crystal, symmetry, case, method, remark, result, expt.
V2S5, P2_1/m, biaxially strained by -0.5% in the (001) plane, HSE06+D3(BJ), -, average volume per atom 19.0 Å³/atom, -
CuAgBi2O4, C2/m, -, DFT (LDA), -, formation energy per atom -0.82 eV per atom, -
RbScO2, I-42d, at 3 GPa, DFT-HSE06, -, computed minimum direct energy gap 5.335 eV, -
TaNi2As2, P-3m1, with the lattice vectors of HfNi2As2, PBEsol+DMFT, -, highest long-lived on-site d-electron moment in the paramagnetic (PM) phase 0.044 Bohr magnetons; maximum instantaneous local moment of a d shell 0.982 Bohr magnetons; quasiparticle mass enhancement factor m*/mb 1.177, -
SnO2, P-3m1, -, HSE06+D3(BJ), -, average volume per atom 13.0 Å³/atom, SnO2 (P42/mnm): volume = 11.92 Å³/atom (diffraction)
NbRh3Ga2, P4/mmm, -, DFT (LDA), -, DOS within ~0.2 eV of EF 0.347 states/eV per atom, -
MgCdSi2P4, I-4, -, DFT (LDA), -, formation energy per atom -0.33 eV per atom, -
AgLaYAl, F-43m, -, LDA (VWN), -, DOS within ~0.2 eV of EF 1.097 states/eV per atom; average Fermi velocity 2.003 10⁵ m/s, -
Sr2MgPbTe4, P2/m, -, DFT-PBEsol, -, bulk modulus 41 GPa, -
ClBr, P21/c, -, HSE06+D3, -, computed band-gap energy 3.18 eV, -
In2SbSe, P4/mmm, -, MS2, doubtful, average Fermi velocity 9.722 10⁵ m/s, -
SnBi2S2Te2, R3m, -, MACE-MPA-0 (machine-learned potential), doubtful: it includes the strain energy of another functional's geometry, formation energy per atom -0.31 eV per atom, -